{"compound": "Al3GeSr2", "space_group": "R-3m, #166", "system": "in the Sr2Al3Sn lattice", "method": "r²SCAN", "resistivity times mean free path, ρλ (along c) [10⁻¹⁶ Ω m²]": 17.40}
{"compound": "La6SSb3Se2", "space_group": "C2/m, #12", "method": "CHGNet 0.3.0 (machine-learned potential)", "lowest optical phonon at the zone centre (negative if imaginary) [cm⁻¹]": 30.03}
{"compound": "C4CrHfSi2", "space_group": "P3m1, #156", "system": "in the HfMoSi2C4 lattice", "method": "WC", "net magnetic moment [μB/atom]": 0.23}
{"compound": "NbP4", "space_group": "C2/c, #15", "method": "PET-MAD-S 1.6 (machine-learned potential)", "formation energy [eV/atom]": -0.44}
{"compound": "NaO6Pb2Sc", "space_group": "R3, #146", "system": "-0.5% (10-10) biaxial strain", "method": "GGA-PBEsol", "remark": "doubtful", "static dielectric constant": 16.1}
{"compound": "CuNi2Sn", "space_group": "I4/mmm, #139", "system": "+2% (001) biaxial strain", "method": "GGA-PBEsol", "remark": "without LO-TO splitting", "highest zone-center phonon frequency [cm-1]": 246}
{"compound": "chalcopyrite copper indium diselenide", "space_group": "I-42d, #122", "system": "+2.4% (110) biaxial strain", "method": "LDA", "volume [Å³/atom]": 24.3, "observed": "unstrained CuInSe2 (I-42d): volume 24.24 Å³/atom (diffraction)"}
{"compound": "elpasolite AgBr6Cs2Sc", "method": "HSE", "density [g/cm³]": 4.372, "mean distance to the nearest neighbour [Å]": 2.932, "lattice constant a [Å]": 11.09, "mean distance from the Sc site to its 6 nearest neighbours [Å]": 2.655}
{"compound": "As3Bi4Ga2In5", "space_group": "R3m, #160", "method": "r²SCAN", "remark": "without LO-TO splitting", "highest zone-center phonon frequency [cm-1]": 232}
{"compound": "AgInTe2O8", "space_group": "C2/m", "system": "+3% biaxial strain in the (001) plane, other dimensions held", "method": "GGA-PBEsol", "energy relative to the unstrained cell [meV/atom]": 10.15, "mean in-plane stress, positive in tension [GPa]": 3.196}
{"compound": "AlCu6Mo", "space_group": "P4/mmm, #123", "method": "HISS", "calculated band gap [eV]": 0.00}
{"compound": "B2 titanium aluminide", "space_group": "Pm-3m, #221", "method": "AM05", "volume [Å³/atom]": 15.7}
{"compound": "CdCs2SSe", "space_group": "Ima2, #46", "method": "LC-ωPBE+SOC", "calculated band gap [eV]": 7.75}
{"compound": "AsO3Y", "space_group": "R3m, #160", "method": "CAM-B3LYP", "calculated band gap [eV]": 8.60}
{"compound": "Fe2Hf3Ni", "space_group": "P4/mmm, #123", "system": "+3% uniaxial deformation along [100], cell otherwise fixed", "method": "r²SCAN", "lowest optical phonon at the zone centre (negative if imaginary) [cm⁻¹]": 64.36}
{"compound": "ordered In0.4Ga0.4Al0.2P", "space_group": "I-4m2, #119", "method": "PET-OMAD-S (machine-learned potential)", "lowest optical phonon at the zone centre (negative if imaginary) [cm⁻¹]": 53.82}
{"compound": "Ti3Zr3Au2", "space_group": "R32", "method": "HSE", "calculated band gap [eV]": 0.00}
{"compound": "ordered Ga0.25Al0.75As0.75Sb0.25", "space_group": "Cm, #8", "method": "WC", "calculated band gap [eV]": 0.95}
{"compound": "Fe2MnS4", "space_group": "C2/m, #12", "method": "r²SCAN", "remark": "doubtful: it relaxed to a cell whose proportions differ from the given one's by over 8%", "net magnetic moment [μB/atom]": 1.00}
{"compound": "S3Sc2Y", "space_group": "P-3m1, #164", "method": "GGA-PBEsol", "bulk modulus [GPa]": 107}
{"compound": "ordered GaAs0.5Sb0.5", "space_group": "P3m1, #156", "system": "at a pressure of 2 GPa", "method": "PET-OMAD-S (machine-learned potential)", "lowest optical phonon at the zone centre (negative if imaginary) [cm⁻¹]": 32.62}
{"compound": "Pb4SnS3Se2", "space_group": "I4mm", "method": "LDA", "volume [Å³/atom]": 25.2}
{"compound": "ordered In0.2Ga0.8P0.6Sb0.4", "space_group": "R3m, #160", "method": "SevenNet-l3i5 (machine-learned potential)", "shear modulus (Hill average) [GPa]": 28.25, "Young's modulus (Hill average) [GPa]": 72.42, "elastic constant C11 [GPa]": 97.03, "elastic constant C12 [GPa]": 37.42, "elastic constant C13 [GPa]": 32.04, "elastic constant C33 [GPa]": 100.3}
{"compound": "AsNa6PS8", "space_group": "Pm, #6", "method": "PET-MAD-S 1.6 (machine-learned potential)", "shear modulus (Hill average) [GPa]": 5.09, "Young's modulus (Hill average) [GPa]": 14.34, "highest zone-centre vibration of the computed cell [cm⁻¹]": 537.8, "energy of mixing from Na3AsS4 and Na3PS4 in the Pmn21 structure [meV/atom]": -0.062, "Poisson's ratio (Hill average)": 0.409, "longitudinal speed of sound in a polycrystal [km/s]": 4.089}